Calculations on ScPTe (space group Pmmn) with r²SCAN+rVV10 yield an absorption of a small sphere in water (400 to 700 nm) of 14 μm²/μm³ and an absorption of a small sphere in water (700 to 1350 nm) of 7.2 μm²/μm³. Calculations on indium aluminum nitride (InAl2N3) (space group Cmc21) with r²SCAN shifted to the HSE06 gap yield a refractive index at long wavelengths of 2.17, an electronic permittivity of 4.72, a refractive index at 589 nm of 2.24, a birefringence at long wavelengths of 0.027, a birefringence at 589 nm of 0.034 and a Abbe number of 23. With r2SCAN meta-GGA, we obtain for Ba2In3Ga4Sn intermetallic (space group P-4m2) a volume of 26.6 Å³/atom. Calculations on C14H12Fe2N2O6 (space group P21/c) with r²SCAN+rVV10 yield a distance to the next valence band of 0.00 eV. Calculations on LaCu6 intermetallic (space group P21/c) with r2SCAN meta-GGA yield an elastic constant (C11) of 139 GPa, an elastic constant (C12) of 72.2 GPa, an elastic constant (C13) of 97.7 GPa, an elastic constant (C22) of 171 GPa, an elastic constant (C23) of 74.9 GPa and an elastic constant (C33) of 155 GPa. Calculations on Mn5Pd6In intermetallic (space group P2/m) with r2SCAN meta-GGA yield a resistivity times mean free path along worst axis of 28.3 ×10⁻¹⁶ Ω m². With r²SCAN+rVV10, we obtain for 121Sb Mössbauer spectroscopy of La6SbAs2S3 (space group C2/m) an isomer shift against InSb (Sb) of 1.11 mm/s, a quadrupole coupling (Sb) of -0.64 mm/s, a field gradient Vzz (Sb) of 1.47 ×10²¹ V/m² and a field gradient's asymmetry (Sb) of 0.70. With r2SCAN meta-GGA, we obtain for Sr2BeHfS5 (space group Cmc21) a computed least direct gap of 1.48 eV and a computed band gap with spin-orbit coupling of 1.36 eV. With r2SCAN meta-GGA, we obtain for Pd9PtAl2 (space group P4/mmm) a states at the Fermi level of 0.81 per eV per atom. Calculations on Ba5Sr2 intermetallic (space group R-3m) with r2SCAN meta-GGA yield a nearest neighbours (Ba–Sr) of 4.22 Å and a nearest neighbours (Ba–Ba) of 4.30 Å. With r2SCAN meta-GGA, we obtain for calcium rhenium oxide (CaReO3) (space group Imm2) a formation energy of -2.27 eV/atom. Experiment gives Sr3Co2O6 (R-3c) a saturation moment per atom of 0.4091 μB (powder, in a saturating field, SQUID magnetometry). Calculations on strontium cobalt oxide (Sr3Co2O6) (space group C2/c) with r²SCAN+U yield a net magnetic moment of 0.00 μB/atom.